PBEsol gives V2ZnAl(110) surface (space group P4/mmm, no. 123) (9.1 Å thick) an average distance from each atom to its closest neighbor of 2.554 Å, a slab thickness d between the centres of the outermost atoms of 7.607 Å and a shortest nearest-neighbor distance of 2.491 Å.
PBE0@PBE predicts that an atomically thin sheet of AsSbBr3I3 (remark: doubtful) has an ionization potential of 7.69 eV.
SevenNet-0+D3(BJ) (machine-learned potential) gives SbI3Cl3F5 (space group P1, no. 1) a K0 of 10 GPa.
HSE06@PBE gives SnS2 (space group Fd-3m) a calculated Eg^dir of 2.104 eV. In the lab, SnS2 (P-3m1) shows a smallest direct gap of 2.88 eV (optical measurement).
PBE predicts that a film, in (11-20) orientation, of Al4P2S3 (film thickness ~8 Å, plane indexed on the ordered lattice, Te replacing the outermost S atoms) has a WF of 5.37 eV.
PBEsol gives Al incorporated on the Si sublattice (site 1 of 4) in Si4CGe3 (space group R3m, no. 160) (25% Al doping) an average DOS within approximately ±0.4 eV of the Fermi level of 0.211 states/eV per atom.
EAM (force field) predicts that the (110) surface of tetrataenite (FeNi) (3.5 Å thick) has a surface energy of 1.91 J/m2.
PBE predicts that a neutral Ga-on-P antisite defect (site 1 of 2) in Ga4P3N (space group Amm2, no. 38) (32-atom host supercell, chemical potentials taken from the elemental phases) (remark: doubtful: it includes the strain energy of another functional's geometry) has an E_form of 2.89 eV.
PBEsol gives the (11-20) surface of Mn2SSe (space group P3m1) (4.0 Å film) (remark: not the ground state) a largest local magnetic moment (spin contribution) of 4.104 μ_B.
PBEsol predicts that CsKAgBiI2Br4 (space group I-4m2, no. 119) has an E_form of -1.13 eV per atom.
PET-OMat-S (machine-learned potential) gives the (11-20) surface of MnFe3 (space group P-6m2) (3.7 Å film) (remark: doubtful: this method may have relaxed the cell to another structure than the given one) a surface energy of 2.61 J/m2.
AM05 predicts that the neutral Ti vacancy in Ba3TiO5 (space group I4/mcm, no. 140) (36-atom host supercell) has a M_tot per cell of 4 μ_B and a largest local magnetic moment (spin contribution) of 0.534 μ_B.
LAK predicts that Sn3Si2Ge5 (space group R3m) has an average DOS within approximately ±0.4 eV of the Fermi level of 0.030 states/eV per atom.
SevenNet-l3i5+D3(BJ) (machine-learned potential) predicts that Te incorporated on the I sublattice in PbFCl-type BaFI (substituted fraction x = 1/8) has a substitutional energy of 2.29 eV.
PBE+D3(BJ) predicts that Cl substituting for Se (site 3 of 3) in HfTiSSe3 (space group P3m1) (1 in 12) has a lattice parameter a of 3.575 Å, a length of lattice vector c of 11.82 Å, a mean dopant-site bond length (CN = 3) of 2.559 Å and a relative change in volume per atom of 0.181 %.
PBEsol gives LaYSi(100) surface (space group I4/mmm, no. 139) (4.4 Å thick) a WF of 2.74 eV.
PBEsol predicts that Cl substituting for N in rock-salt TiN (space group Fm-3m) (1 in 16) has a substitutional energy of 4.03 eV.
PBEsol predicts that CdBe4Se5 (space group I-4m2, no. 119) has a V/N of 18.9 A^3/atom.
vdW-DF-C09 predicts that Cs2S3(100) surface (space group Cmc21, no. 36) (11.7 Å thick) has a calculated Eg^dir of 1.477 eV.
PBEsol predicts that ilmenite-type MgSnO3(0001) surface (14.1 Å thick) has a surface energy of 0.98 J/m2.
PBEsol gives MnIrB4 (space group Pmm2, no. 25) an average DOS within approximately ±0.2 eV of the Fermi level of 0.318 states/eV per atom.
PBEsol predicts that Ti substituting for Ta in alpha-Ta2C (space group P-3m1) (1 in 18) has an average DOS within approximately ±0.4 eV of the Fermi level of 0.332 states/eV per atom.
PBE gives α-MoB(110) surface (6.6 Å thick) an average DOS within approximately ±0.4 eV of the Fermi level of 0.499 states/eV per atom.
MS2 gives LaPt3Ga2 (space group P6/mmm, no. 191) an average DOS within approximately ±0.4 eV of the Fermi level of 0.382 states/eV per atom.